First-principles data

## RhInSb [F-43m]
r2SCAN+rVV10 results
G: 31 GPa
tensile modulus: 86 GPa

## copper hafnium germanide (Cu$_{2}$HfGe) [P6$_{3}$/mmc], (11$\bar{2}$0) face
DFT (r2SCAN) results
work function φ: 4.79 eV

## spinel Y$_{2}$CdSe$_{4}$ [Fd$\bar{3}$m]
r2SCAN+rVV10 results
K$_{0}$: 60 GPa

## intermetallic Pt$_{2}$Au [P$\bar{3}$m1]
DFT (r2SCAN) results
density: 20.36 g/cc
decomposition energy (negative if stable): 38 meV/atom
cohesive energy per atom: 4.89 eV/atom
DOS at the Fermi level: 1.17 per eV per atom

## zirconium thallium carbide [P6$_{3}$/mmc]
DFT (r2SCAN) results
E$_{f}$: -0.75 eV/atom

## intermetallic SrCaSn$_{2}$ [Pmma]
DFT (r2SCAN) results
K$_{0}$: 38 GPa

## lanthanum copper zinc antimonide (La$_{16}$Cu$_{15}$ZnSb$_{32}$) [I$\bar{4}$2m]
DFT (r2SCAN) results
G: 32 GPa
tensile modulus: 83 GPa

## GaAlN2 [P3m1]
hybrid DFT (HSE06) results
calculated band gap: 4.24 eV

## CuGeAsTe [I212121], (012) surface
r2SCAN+rVV10 results
specific surface energy: 0.65 J m-2

## La2Au17 [R-3m], (12-32) surface
DFT (r2SCAN) results
specific surface energy: 0.88 J m-2

## CdZnTe2 [P-4m2], (001) surface
r2SCAN+rVV10 results
specific surface energy: 0.47 J m-2

## Fe$_{2}$AlB$_{2}$ MAB phase, (111) face
RPBE results
ΔE_O (RPBE): -0.77 eV
ΔE_N (RPBE): -0.51 eV
ΔE_N* − ΔE_O* (RPBE): 0.263 eV

## Sb$_{3}$Te$_{2}$ [P$\bar{3}$m1]
DFT (r2SCAN) results
cell volume per atom: 33.3 A^3/atom

## ilmenite-type manganese metastannate [R$\bar{3}$]
r2SCAN+U, at 300 K with vibrations results
vibrationally corrected r²SCAN+U equilibrium volume at room temperature: 12.22 A^3/atom
lab value: volume = 12.02 Å³/atom (diffraction)

## Th$_{5}$GeSe$_{4}$ [Immm]
DFT (r2SCAN) results
magnetic moment: 0.00 μB per atom

## scandium aluminate perovskite [Pnma]
hybrid DFT (HSE06) results
calculated direct band gap: 6.74 eV

## Sm2Sn2O7 [Fd-3m]
DFT (r2SCAN) results
G: 99 GPa
tensile modulus: 251 GPa

## hafnium nickel germanide (Hf$_{4}$NiGe$_{4}$) [C2/m]
DFT (r2SCAN) results
magnetic moment: 0.00 μB per atom

## hafnium tantalum nitride (Hf$_{5}$TaN$_{3}$) [C2/m], neutral vacancy on the nitrogen sublattice
DFT (r2SCAN) results
vacancy-induced change in total magnetic moment: 0.00 μ_B

## intermetallic Ag$_{4}$Cd$_{3}$Sn [Pmma]
DFT (r2SCAN) results
K$_{0}$: 77 GPa

## barium orthotitanate [P2$_{1}$/c]
DFT (r2SCAN) results
stabilisation energy of the self-trapped hole relative to the delocalised hole: 0.72 eV
hole polaron level depth (ε$_{pol}$ − E$_{VBM}$): 2.04 eV

## AlSiTe [R$\bar{3}$m], (0001) face
HSE06, as a correction to r2SCAN+rVV10 results
ionisation energy calculated with HSE06: 4.69 eV
HSE06 electron affinity of the most stable surface: 3.41 eV

## intermetallic MoAl$_{2}$ [Cmcm]
DFT (r2SCAN) results
cell volume per atom: 15.0 A^3/atom

## intermetallic Cu$_{5}$Au$_{7}$ [P4/mmm]
DFT (r2SCAN) results
density: 15.60 g/cc
decomposition energy (negative if stable): 0 meV/atom
cohesive energy per atom: 3.67 eV/atom
DOS at the Fermi level: 0.28 per eV per atom

## gadolinium copper oxide (GdCu$_{2}$O$_{4}$) [C2/c]
DFT (r2SCAN) results
cell volume per atom: 11.1 A^3/atom

## intermetallic Ta$_{11}$Ir$_{4}$ [P4$_{2}$/mnm]
DFT-PBEsol results
cell volume per atom: 16.7 A^3/atom

## ScRuZn2 [I4/mmm]
DFT (r2SCAN) results
G: 49 GPa
tensile modulus: 132 GPa

## Ta2CuGa3 [P63/mmc], (10-10) surface
DFT-PBEsol results
specific surface energy: 1.87 J m-2

## zinc-blende AlP [F-43m]
r2SCAN+rVV10 results
density: 2.35 g/cc
decomposition energy (negative if stable): -561 meV/atom
cohesive energy per atom: 4.37 eV/atom
lab value: density = 2.4 g/cm³ (cubic, 300 K), cohesive energy = 197.6 kcal/mol (atomization energy per formula unit)

## calcium tin oxide (CaSn$_{2}$O$_{5}$) [Cmcm]
hybrid DFT (HSE06) results
calculated band gap: 3.23 eV

## Ti$_{2}$Ge$_{3}$Si [C222$_{1}$], (130) face
DFT (r2SCAN) results
work function φ: 4.21 eV

## strontium bismuth oxide (SrBi$_{2}$O$_{4}$) [C2/m]
the RPA on parting layers (on PBEsol's orbitals, with r2SCAN+rVV10's spacing and relaxation) results
RPA interlayer binding energy: 16.6 meV/Å^2